Calculated properties

We ran CHGNet 0.3.0 (machine-learned potential) on CaGa2P2 (space group P6_3/mmc) (+2.4% biaxial strain in the (0001) plane, other dimensions held) and found that its lowest zone-center optical phonon frequency (negative if imaginary) is 30.94 1/cm.
When WMoN2 (space group C2/m) is calculated with revPBE (remark: doubtful: the average over energy may be far from the value at the Fermi level itself, and can even change the other way), the DOS near EF (about ±0.4 eV) is 0.459 states/eV per atom.
We ran PBE on FeNi3B2 (space group Fmm2) (-0.75% biaxial strain in the (100) plane) and found that its DOS near EF (about ±0.2 eV) is 0.800 states/eV per atom, its spin polarisation in the vicinity of the Fermi level is -29.39 %, its maximum spin magnetic moment on a single atom is 1.824 μB, its strain energy per atom is 1.295 meV/atom and its mean in-plane stress σ∥ (positive = tensile) is -3.130 GPa.
We ran vdW-DF-C09 on Si4GeSn3 (space group Cmm2) (+1.6% biaxial strain in the (001) plane, other dimensions held) and found that its DOS near EF (about ±0.2 eV) is 0.028 states/eV per atom.
We ran PBE+D3(BJ) on Sb4Se3Te3 (space group Pm) and found that its V/N is 29.3 Å³/atom.
When unstrained NiFe (P4/mmm) is measured, the volume is 11.49 Å³/atom (diffraction). When NiFe (space group R-3m) (+1.5% biaxial strain in the (0001) plane) is calculated with PBE, the V/N is 11.6 Å³/atom.
We ran PBE on NaSc2AuO4 (space group C2/m) (-2.4% uniaxial strain along [100], other dimensions held) and found that its mean nearest-neighbor separation is 2.055 angstrom, its smallest first-neighbour distance of scandium is 2.079 angstrom and its longest center-to-vertex distance in the Sc coordination polyhedron is 2.183 angstrom.
When K2Na2OI2 (space group I4/mmm) is calculated with r²SCAN, the average electron effective mass is 0.34 m_e.